DFT results

Crystal, Space group, Case, Theory, Remark, Result, expt.
CsCrTe2O6, P63mc, -, PBE+U, -, largest atomic spin magnetic moment 2.930 Bohr magnetons, -
MgCoO2, P21/m, -, r2SCAN meta-GGA, -, largest atomic spin magnetic moment 2.680 Bohr magnetons, -
CsFeGe3O8, C2, -, PBE+U, -, largest atomic spin magnetic moment 4.250 Bohr magnetons, -
Hf4Ni7Ge6, Im-3m, -, DFT (PBE), -, largest atomic spin magnetic moment 0.000 Bohr magnetons, -
Cs2MnS2, Ibam, +2% [001] uniaxial strain, DFT (PBE), -, largest atomic spin magnetic moment 4.097 Bohr magnetons; energy relative to the unstrained structure 1.561 meV/atom; uniaxial stress (tension positive) 0.737 GPa, -
FeNi3Ge2O8, P21/c, -, PBE+U, -, largest atomic spin magnetic moment 3.740 Bohr magnetons, -
Bi2FeAlO6, R3, -, LDA+U, not the ground state, largest atomic spin magnetic moment 4.142 Bohr magnetons, -
Ni3CuSnP10, R3m, -, DFT (PBE), -, largest atomic spin magnetic moment 0.000 Bohr magnetons, -
BiMn2ScO6, R3, -, DFT (PBE), -, largest atomic spin magnetic moment 3.973 Bohr magnetons, -
rhombohedral NdOF, R-3m, -4.5% biaxial strain in the (0001) plane, DFT (PBEsol), -, largest atomic spin magnetic moment 2.826 Bohr magnetons; energy relative to the unstrained structure 44.34 meV/atom; avg. in-plane stress (+ = tension) -11.14 GPa, -
Cd3Mn2Te5, R-3m, spins alternating (10-10) planes, HSE06 hybrid DFT, -, largest atomic spin magnetic moment 4.460 Bohr magnetons, -
La2NiSnO6, Fm-3m, at a pressure of 10 GPa, PBEsol+U, -, largest atomic spin magnetic moment 1.742 Bohr magnetons, -
KZnVF7, Cmcm, -, r2SCAN meta-GGA, -, largest atomic spin magnetic moment 1.000 Bohr magnetons, -
Fe3Pt2Mn, P4/mmm, -, DFT (PBEsol), -, largest atomic spin magnetic moment 2.995 Bohr magnetons, -
BaMnSbBi, I4/mmm, -, r2SCAN meta-GGA, -, largest atomic spin magnetic moment 4.168 Bohr magnetons, -
TiBiAl2O6, R3, under +4.5% shear between [11-20] and [1-100], DFT (PBEsol), -, largest atomic spin magnetic moment 0.813 Bohr magnetons; energy relative to the unstrained structure 3.970 meV/atom; shear stress 3.680 GPa, -
rhombohedral BiFeO3, R3c, +3.6% biaxial strain in the (0001) plane, DFT (PBE), -, largest atomic spin magnetic moment 3.908 Bohr magnetons, "BiFeO3 (R3c): ordered moment = 3.9 μB (for Fe, give or take 0.2, including the spin that spreads onto neighbouring oxygen, at 5 K, by inelastic neutron scattering, on a single crystal)"
MgMnO2, Cm, -, PBE+U, not the ground state, largest atomic spin magnetic moment 4.481 Bohr magnetons, -
LiNbO3-type NiTiO3, -, -, r2SCAN meta-GGA, -, largest atomic spin magnetic moment 1.599 Bohr magnetons, "NiTiO3 (R-3): ordered moment = 2.25 μB (powder, for Ni, neutron diffraction)"
LiMnAsO4, I-4, -, PBE+U, -, largest atomic spin magnetic moment 4.503 Bohr magnetons, -
VWSe4, -, free-standing 2D crystal, HSE03, -, largest atomic spin magnetic moment 1.152 Bohr magnetons, -
MnI2, -, "free-standing 2D crystal, at the lattice parameters of MgI2", DFT (PBEsol), -, largest atomic spin magnetic moment 4.349 Bohr magnetons, -
BaCoO2, P3121, -, PBE+U, -, largest atomic spin magnetic moment 2.550 Bohr magnetons, -
FeAs2P2, C2/c, -, DFT (PBE), -, largest atomic spin magnetic moment 0.000 Bohr magnetons, -